DFT results

formula & space group & system & theory & volume [Å³ per atom] & observed \\
\hline
Au2CdPd & F222, no. 22 & - & DFT (r2SCAN) & 17.2 & - \\
SeP2O6F2 & P-3, no. 147 & - & SevenNet-l3i5+D3(BJ) (machine-learned potential) & 13.4 & - \\
Nb2CSeTe & Cm, no. 8 & - & vdW-DF2 & 20.6 & - \\
CdCuAgSiSe4 & I-4, no. 82 & +1.2% strain applied along the [110] axis & SevenNet-0 (machine-learned potential) & 24.8 & - \\
CuNiRhHf & Pmmm, no. 47 & - & DFT (LDA) & 13.2 & - \\
AlNiRuHf & F-43m, no. 216 & - & PET-OMat-S (machine-learned potential) & 14.8 & - \\
rock-salt barium monoxide & Fm-3m, no. 225 & - & TPSS & 21.3 & - \\
Ga2SrP2 & P6_3/mmc, no. 194 & - & DFT (PBEsol) & 21.9 & - \\
Ru3ZnSiGe & I4/mmm & - & DFT (r2SCAN) & 13.1 & - \\
CdHgZn2Te4 & P-42m & - & PET-OMAD-S (machine-learned potential) & 31.1 & - \\
Cu3S2 & R32, no. 155 & - & hybrid DFT (HSE06) & 15.6 & - \\
chalcopyrite cadmium germanium phosphide & I-42d, no. 122 & ε_biax = +1% in the (001) plane & DFT (PBEsol) & 22.3 & unstrained CdGeP2 (I-42d): volume 22.15 Å³/atom (diffraction) \\